Computed values

r2SCAN+D4 gives (PCl₃)(POCl₃) in P1̄, #2 an energy of formation of -1.08 eV/atom. r2SCAN+rVV10 gives Tl₂Cd₃(CN₂)₄ in C2/m, #12 a net moment of 0.00 μB/atom. r²SCAN predicts that monoclinic Li2ZrO3 in C2/c has an energy of formation of -2.96 eV/atom. Measurements on Li2ZrO3 (C2/c) find a formation enthalpy of -1760.2 kJ/mol (298.15 K). r²SCAN predicts that KPtTlH₆ in F4̄3m, #216 has a density of 5.37 g/cm³, an energy above competing phases of 14 meV/atom and a cohesive energy of 2.76 eV/atom. the RPA on the volume (on PBEsol's orbitals) predicts that Be₂PtS₃ in P4̄m2, #115 has a volume by the RPA of 15.71 Å³ per atom. LAK gives KBeP in P6̄m2, #187 a net moment of 0.00 μB/atom. DD-RSH-CAM with spin-orbit coupling predicts that cubic CsK₂Sb has a theoretical excess of the least direct gap over the band gap by DD-RSH-CAM of 0.00 eV. r2SCAN+rVV10 predicts that orthorhombic YFeO3 in Pnma has a density of 5.76 g/cm³, an energy above competing phases of -14 meV/atom and a cohesive energy of 6.44 eV/atom. Experimentally, YFeO3 (Pnma) has a density of 5.667 g/cm³ (perovskite, from unit-cell volume). r2SCAN+U gives Ag₅Ni₂Sb₂O₁₀ in C2/m, #12 an energy of formation of -0.98 eV/atom. r2SCAN+U gives Ag₃VF₆ in C2/m, #12 an energy of formation of -1.94 eV/atom. HSE06 predicts that C₂N₂S₂ in C2, #5 has a theoretical least direct gap of 3.01 eV. r2SCAN+rVV10 predicts that NbOCl₃ in P4̄2₁m, #113 has a density of 3.14 g/cm³, an energy above competing phases of -20 meV/atom and a cohesive energy of 4.69 eV/atom. In the lab, NbOCl3 (P42/mnm) shows a density of 3.05 g/cm³. r2SCAN+rVV10 gives MnAlSb₂O₆ in P1, #1 a density of 4.88 g/cm³, an energy above competing phases of 39 meV/atom and a cohesive energy of 5.05 eV/atom. HSE06 gives Ba2Cu3O4Cl2 in I4/mmm a band gap by HSE06 of 2.06 eV. PBEsol gives Tl3SnF5 in I4 a density of 7.42 g/cm³. r2SCAN, of the electrons alone gives LiLa(CN2)2 in P21/m a refractive index of 1.972 and a birefringence of 0.621. r²SCAN predicts that SrMnCoSi₂ in P4/mmm, #123 has a volume of 17.7 Å³/atom. r²SCAN predicts that Sr2MgP2 in Cmc21 has a density of 3.22 g/cm³, an energy above competing phases of -27 meV/atom and a cohesive energy of 3.65 eV/atom. r²SCAN gives BaTi₃GaBi₄ in P6/mmm, #191 (no spin) a bulk modulus of 45 GPa. PBEsol predicts that ThIr₂Si₂ in I4/mmm, #139 has an energy of formation of -1.09 eV/atom. PBE gives MnPdF6 in Fm-3m an energy of formation of -1.86 eV/atom. r2SCAN+rVV10 predicts that MnSO4 in Cmcm has a largest atomic moment of 4.19 μB, a magnetisation of 0.00 T and a lead of parallel spins over the best other order of -10 meV per magnetic atom. Measurements on it find an ordered moment of 4.8 μB (for Mn, 4.2 K, neutron powder diffraction). r2SCAN+rVV10 predicts that NaTlF₄ in I4₁/amd, #141 has an energy of formation of -2.42 eV/atom. r2SCAN+rVV10 predicts that RbCdF₃ in Pm3̄m, #221 has a net moment of 0.00 μB/atom. r2SCAN+rVV10 predicts that NaTiVO₅ in Pmn2₁, #31 has a theoretical band gap of 2.53 eV. r²SCAN predicts that Li₂CrO₂ in Immm, #71 has a net moment of 0.00 μB/atom. HSE06 predicts that ZnWO₄ in P2/c, #13 has a theoretical band gap of 4.41 eV. r2SCAN+U predicts that Fe₃O₂F₅ in C222₁, #20 has a magnetisation of 0.00 T and a lead of parallel spins over the best other order of -173.4 meV per magnetic atom. the Bethe-Salpeter equation (on r2SCAN's bands) predicts that Lu₂ZnHfO₆ in Cmc2₁, #36 has a binding energy of the lowest singlet exciton by the Bethe-Salpeter equation of 0.348 eV, a height of the first bright exciton above the lowest singlet of 0.000 meV and a separation of the lowest singlet from the first that isn't dark of 0.000 meV. r2SCAN+rVV10 predicts that GdBrCl in P3m1, #156 has an energy of formation of -2.19 eV/atom. PBE gives vacancy-ordered double perovskite Cs₂TiI₆ a density of 4.31 g/cm³, an energy above competing phases of -16 meV/atom and a cohesive energy of 2.77 eV/atom. r2SCAN0 predicts that BeSiO₃ in Pbcm, #57 has a theoretical least direct gap of 9.01 eV, a density of 2.74 g/cm³ and an energy above competing phases of 26 meV/atom.